With r²SCAN, we obtain for a W-for-Ru substitution in Ba2LaRuO6 [R-3, rhombohedral] (1 in 4) (remark: not the ground state) a unit-cell edge length a of 6.089 angstrom, a unit-cell parameter c of 14.72 angstrom, a mean distance between the dopant and its 6 nearest neighbours of 1.928 angstrom and a lattice volume change on a per-atom basis of 0.409 %.

Calculations on a Mn-for-Fe substitution (site 2 of 2) in CaFe2BiO6 [R3, rhombohedral] (25% Mn) with r²SCAN yield a unit-cell edge length a of 5.443 angstrom, a unit-cell parameter c of 13.37 angstrom, a mean distance between the dopant and its 6 nearest neighbours of 1.922 angstrom and a lattice volume change on a per-atom basis of -0.556 %.

Calculations on SnSi3C [R3m, rhombohedral] with r²SCAN yield a unit-cell edge length a of 3.715 angstrom and a unit-cell parameter c of 46.57 angstrom.

Calculations on Rh6Zn5B [Immm, orthorhombic] with r²SCAN yield a unit-cell edge length a of 4.154 angstrom, a lattice parameter b of 5.969 angstrom, a unit-cell parameter c of 12.31 angstrom, a mass density of 10.39 g/cm^3, an average nearest-neighbor distance ⟨dNN⟩ of 2.450 angstrom and a shortest interatomic contact of 2.345 angstrom.

Calculations on Mg5ZnGa6 [Immm] with r²SCAN yield a unit-cell edge length a of 4.196 angstrom, a lattice parameter b of 8.116 angstrom, a unit-cell parameter c of 12.66 angstrom, a mass density of 4.663 g/cm^3, an average nearest-neighbor distance ⟨dNN⟩ of 2.887 angstrom and a shortest interatomic contact of 2.846 angstrom.

Calculations on MgZr4InC2 [P-6m2, hexagonal] with r²SCAN yield a unit-cell edge length a of 3.346 angstrom and a unit-cell parameter c of 15.50 angstrom.

Calculations on NbCo [Pmma] with r²SCAN yield a unit-cell edge length a of 4.344 angstrom, a lattice parameter b of 2.730 angstrom, a unit-cell parameter c of 4.693 angstrom, a mass density of 9.060 g/cm^3, an average nearest-neighbor distance ⟨dNN⟩ of 2.588 angstrom and an avg. distance from Co to its 12 NNs of 2.693 angstrom.

Calculations on a Cr-for-Nb substitution in L10 NbIr (1 in 16) with r²SCAN yield a unit-cell edge length a of 2.849 angstrom, a unit-cell parameter c of 3.863 angstrom, a mean distance between the dopant and its 12 nearest neighbours of 2.732 angstrom and a lattice volume change on a per-atom basis of -0.976 %.

Calculations on TaI3Br [C2/m] with HSE06+D3 yield a unit-cell edge length a of 13.48 angstrom, a lattice parameter b of 7.502 angstrom, a unit-cell parameter c of 9.458 angstrom, a mass density of 5.873 g/cm^3, an average nearest-neighbor distance ⟨dNN⟩ of 2.676 angstrom and a β (conventional cell) of 130.7 degrees.

With r²SCAN, we obtain for Y5As3 [P63/mcm] a unit-cell edge length a of 8.503 angstrom and a unit-cell parameter c of 6.120 angstrom.

Calculations on Sr2LaNbN4 [Pmn21, orthorhombic] with HSE yield a unit-cell edge length a of 7.725 angstrom, a lattice parameter b of 7.071 angstrom and a unit-cell parameter c of 5.669 angstrom.

With r²SCAN, we obtain for a Bi-for-P substitution in GaBP2 [P-4m2, tetragonal] (1 in 16) a unit-cell edge length a of 3.526 angstrom, a unit-cell parameter c of 5.194 angstrom, a mean distance between the dopant and its 4 nearest neighbours of 2.453 angstrom and a lattice volume change on a per-atom basis of 3.271 %.

With r²SCAN, we obtain for PdAg8 [I4/mmm] a unit-cell edge length a of 8.642 angstrom and a unit-cell parameter c of 4.089 angstrom.

With r²SCAN, we obtain for a vanadium-for-Si substitution in TiSiO4 [F-43m, cubic] (1 in 4) a unit-cell edge length a of 7.989 angstrom, a mean distance between the dopant and its 4 nearest neighbours of 1.756 angstrom and a lattice volume change on a per-atom basis of 3.533 %.

Calculations on Ca2Pd3Al4Ge [P-4m2, tetragonal] with r²SCAN yield a unit-cell edge length a of 4.234 angstrom and a unit-cell parameter c of 10.62 angstrom.

With r²SCAN, we obtain for a Zn-for-Ga substitution (site 1 of 3) in Ba2Pd3Ga4Sn [C222, orthorhombic] (1 in 12) a unit-cell edge length a of 6.358 angstrom, a lattice parameter b of 6.419 angstrom, a unit-cell parameter c of 10.89 angstrom, a mean distance between the dopant and its 4 nearest neighbours of 2.619 angstrom and a lattice volume change on a per-atom basis of -0.113 %.

Calculations on a Hf-for-Zr substitution in ordered ZrSb0.5P0.5 [P63/mmc, hexagonal] (1 in 16) with r²SCAN yield a unit-cell edge length a of 3.843 angstrom, a unit-cell parameter c of 13.30 angstrom, a mean distance between the dopant and its 3 nearest neighbours of 2.586 angstrom and a lattice volume change on a per-atom basis of -0.212 %.

Calculations on Ag6TeO6 [R-3] with GGA-PBEsol yield a unit-cell edge length a of 10.27 angstrom, a unit-cell parameter c of 6.011 angstrom, a mass density of 7.896 g/cm^3, an average nearest-neighbor distance ⟨dNN⟩ of 2.047 angstrom and a shortest interatomic contact of 1.969 angstrom.

With r²SCAN, we obtain for BaRu2O6 [P-31m, trigonal] a unit-cell edge length a of 5.293 angstrom, a unit-cell parameter c of 5.481 angstrom, a mass density of 5.438 g/cm^3, an average nearest-neighbor distance ⟨dNN⟩ of 2.014 angstrom and a shortest interatomic contact of 1.930 angstrom.

With r²SCAN, we obtain for an As-for-Ge substitution in Sn2GeSi9 [P3m1, trigonal] (1 in 4) a unit-cell edge length a of 3.970 angstrom, a unit-cell parameter c of 19.78 angstrom, a mean distance between the dopant and its 4 nearest neighbours of 2.560 angstrom and a lattice volume change on a per-atom basis of 0.003 %.

With r2SCAN+D3(BJ), we obtain for a Co-for-Ga substitution in h-GaTe (1 in 16) a unit-cell edge length a of 4.081 angstrom, a unit-cell parameter c of 16.70 angstrom, a mean distance between the dopant and its 4 nearest neighbours of 2.496 angstrom and a lattice volume change on a per-atom basis of -1.165 %.

With r²SCAN, we obtain for ordered SrMg0.5Zn0.5Bi2 [I-4m2, tetragonal] a unit-cell edge length a of 4.572 angstrom, a unit-cell parameter c of 23.73 angstrom, a mass density of 7.370 g/cm^3, an average nearest-neighbor distance ⟨dNN⟩ of 3.141 angstrom and a shortest interatomic contact of 2.915 angstrom.

Calculations on V3S5 [P-1, triclinic] with GGA-PBEsol yield a unit-cell edge length a of 5.533 angstrom, a lattice parameter b of 6.629 angstrom and a unit-cell parameter c of 7.760 angstrom.

With HSE, we obtain for ordered YSc0.5In0.5N2 [Pmm2, orthorhombic] a unit-cell edge length a of 4.763 angstrom, a lattice parameter b of 4.776 angstrom, a unit-cell parameter c of 9.347 angstrom, a mass density of 6.148 g/cm^3, an average nearest-neighbor distance ⟨dNN⟩ of 2.279 angstrom and a shortest interatomic contact of 2.172 angstrom.

Calculations on a sheet of At with r²SCAN (remark: doubtful: the k-mesh, or the interpolation on it, may be too coarse) yield a unit-cell edge length a of 4.490 angstrom and a lattice parameter b of 10.41 angstrom.

Calculations on a film with its surfaces parallel to the (001) planes of Ba3Pd3Cu (about 15 Å thick (on the ordered crystal's own axes)) with GGA-PBEsol yield a unit-cell edge length a of 4.357 angstrom, a lattice parameter b of 11.48 angstrom, an average nearest-neighbor distance ⟨dNN⟩ of 2.807 angstrom and a thickness t measured between outermost atomic centres of 12.78 angstrom.

With HSE, we obtain for palmierite-type Sr3V2O8 a unit-cell edge length a of 5.635 angstrom and a unit-cell parameter c of 20.02 angstrom. Experiment gives Sr3V2O8 (R-3m) a = 5.62, c = 20.113 Å (powder, 295 K, X-ray diffraction).

Calculations on Cl substituting for Se in Li3TaSSe3 [R3m] (1 in 12) with HSE yield a unit-cell edge length a of 8.645 angstrom, a unit-cell parameter c of 11.27 angstrom, a mean distance between the dopant and its 4 nearest neighbours of 2.765 angstrom and a lattice volume change on a per-atom basis of 0.542 %.

With r2SCAN+D3(BJ), we obtain for NbFeSe2 [P21/c, monoclinic] a unit-cell edge length a of 7.528 angstrom, a lattice parameter b of 6.127 angstrom, a unit-cell parameter c of 7.920 angstrom, a mass density of 6.333 g/cm^3, an average nearest-neighbor distance ⟨dNN⟩ of 2.466 angstrom and a β (conventional cell) of 118.3 degrees.

Calculations on InSb2S4F [C2/m, monoclinic] with r2SCAN+D3(BJ) yield a unit-cell edge length a of 19.76 angstrom, a lattice parameter b of 3.770 angstrom, a unit-cell parameter c of 10.91 angstrom, a mass density of 4.633 g/cm^3, an average nearest-neighbor distance ⟨dNN⟩ of 2.443 angstrom and a β (conventional cell) of 116.9 degrees.

Calculations on a Si-for-N substitution (site 2 of 6) in In2GaAl3N6 [Pm, monoclinic] (8.33% Si) with r²SCAN yield a unit-cell edge length a of 4.693 angstrom, a lattice parameter b of 3.225 angstrom, a unit-cell parameter c of 10.18 angstrom, a mean distance between the dopant and its 4 nearest neighbours of 2.409 angstrom and a lattice volume change on a per-atom basis of 5.919 %.

With r²SCAN, we obtain for an In-for-Zn substitution (next to 4 Au, 4 Ir and 6 Zn) in Ir2AuZn3 [P4/mmm, tetragonal] (1 in 12) a unit-cell edge length a of 3.114 angstrom, a unit-cell parameter c of 8.953 angstrom, a mean distance between the dopant and its 14 nearest neighbours of 2.892 angstrom and a lattice volume change on a per-atom basis of 2.269 %.